Calculated properties

compound  symmetry  method  volume [Å³/atom]  expt.
Li2PtH6  Fm-3m, #225  DFT (r2SCAN)  8.3  -
1T-ZrTe2  P-3m1  r²SCAN+rVV10  30.9  -
In2AlAsSe2S  Cm, #8  r²SCAN+rVV10  27.0  -
Sc2TiO5  Cmc21  DFT (r2SCAN)  12.5  -
sarcopside-type Fe3(PO4)2  -  r²SCAN+U  11.7  volume = 11.48 Å³/atom (10 K, diffraction)
Ti2Fe3Si  P63/mmc, #194  DFT (r2SCAN)  12.9  -
LaCu2GaGe  P4/nmm, #129  DFT (r2SCAN)  18.1  -
CsVN2  Fd-3m, #227  DFT (r2SCAN)  18.0  -
LaCu4Si3  P4/mmm, #123  DFT (r2SCAN)  15.8  -
Heusler Co2MnSi  Fm-3m  DFT (r2SCAN)  10.9  volume = 11.09 Å³/atom (diffraction)
BiCu3S4  Pmn21  DFT (r2SCAN)  20.1  -
Li2B2Se5  C2/c, #15  DFT (r2SCAN)  18.6  volume = 18.25 Å³/atom (diffraction)